Computed values

compound; symmetry; system; measured; theory; theoretical band gap [eV]
YOI; P4/nmm, No. 129; atomically thin sheet, 3 layers; -; DFT-LDA; 3.3
AgNO2; Imm2, No. 44; -; -; r²SCAN+D3(BJ); 1.4
rhombohedral Bi2Te3; -; -; band gap = 0.15 eV (tellurobismuthite); r²SCAN+D3(BJ); 0.7
CuPt-ordered Ga2PAs; -; (11-20) slab, 8.0 Å film; bulk Ga2PAs (alloy, F-43m): band gap = 2.0 eV (300 K); GGA-PBE; 1.2
HfTiO4 (hafnium titanium oxide); I-4m2, No. 119; -; HfTiO4 (orthorhombic, Pbcn): optical gap = 3.42 eV (film, as deposited, indirect allowed transition, XPS Hf:Ti 0.48:0.52, optical absorption); HSE06 hybrid DFT; 3.7
zinc-blende ZnS; F-43m; -; band gap = 3.66 eV (zincblende, 300 K, direct); r2SCAN meta-GGA; 2.7
chalcopyrite ZnSnP2; -; -; band gap = 1.45 eV (chalcopyrite, 300 K, direct, undoped); HSE06@PBE; 1.8
cristobalite-like GeSe2; I-42d; (110) surface, 12.2 Å film; bulk GeSe2 (amorphous, glass): optical gap = 2.24 eV (approximate); HSE06@PBE; 2.3
Cs3RbAs4O8; Pm; -; -; GGA-PBEsol; 3.7
BiGaCS; R3m, No. 160; -; -; HSE06@PBE; 1.9
Ge2SeTe; Cm, No. 8; (0 1 0) slab, 10.1 Å film; -; DFT-LDA; 0.8
InGa2P2As; Imm2, No. 44; (1 0 0) slab, 8.1 Å film; -; HSE06@PBE; 1.9